[PBEsol] LiNbO3-type magnesium titanate: direction-averaged n(0) = 2.268, birefringence Δn (ne − no) = -0.115 [experiment: MgTiO3 (geikielite (hexagonal), R-3): refractive index 2.19 (mean index)]
[r²SCAN] AgCd2GaSe4 (space group I-4): ΔEf = -0.6 eV per atom
[SevenNet-l3i5 (machine-learned potential)] Cd4Zn2Se3STe2 (space group C2): ΔEf = -0.6 eV per atom
[vdW-DF-cx] AgAlSeS (space group I212121, No. 24): highest Gamma-point phonon wavenumber of the calculated cell = 430.4 cm-1
[HSE06] W2Mo4RuRh (space group Pmmm, No. 47) (remark: doubtful: it includes the strain energy of another functional's geometry): ΔEf = 0.1 eV per atom
[r²SCAN] RbNaZnS2 (space group C2/c), +3.6% shear strain between [010] and [100] (remark: without LO-TO splitting): highest-frequency Γ mode without LO–TO splitting = 331 cm-1
[HISS] Sr2MgAlIn2 (space group P1, No. 1): calculated band-gap energy = 0.0 eV
[HSE12s] Ag2Al2TeS3 (space group C2): calculated band-gap energy = 2.7 eV
[r²SCAN] Ta5W (space group Cmmm, No. 65): lowest zone-center optical phonon frequency (negative if imaginary) = 91.34 cm-1
[PBEsol] Hf2AlSi2 (space group Immm, No. 71), +0.8% biaxial strain in the (010) plane: lowest zone-center optical phonon frequency (negative if imaginary) = 91.09 cm-1
[PBEsol] Cd5SnS4Te2 (space group P3m1, No. 156): ΔEf = -0.4 eV per atom
[r2SCAN+SOC] W3Te4 (space group P63/m, No. 176): density of states within about 0.4 eV of the Fermi energy = 0.572 states/eV per atom
[r²SCAN] TaZr2TiN2 (space group Amm2, No. 38): calculated band-gap energy = 0.0 eV
[MACE-MPA-0 (machine-learned potential)] BeZnSn2As4 (space group I-42m, No. 121): single-crystal elastic constant C44 = 36.19 GPa, Poisson's ratio (Voigt–Reuss–Hill average) = 0.308, polycrystalline P-wave velocity = 4.432 km s⁻¹, polycrystalline shear wave velocity = 2.334 km s⁻¹, θD from elastic constants = 267.8 K
[vdW-DF3-opt1] calcium telluride (space group P63/mmc, No. 194), +1% uniaxial strain along [1-100]: calculated band-gap energy = 1.5 eV [experiment: unstrained CaTe (Fm-3m): optical gap 4.1 eV]
[PBEsol] Pd3Zn (space group Pm-3m), +1.5% biaxial strain in the (001) plane (remark: without LO-TO splitting): highest-frequency Γ mode without LO–TO splitting = 230 cm-1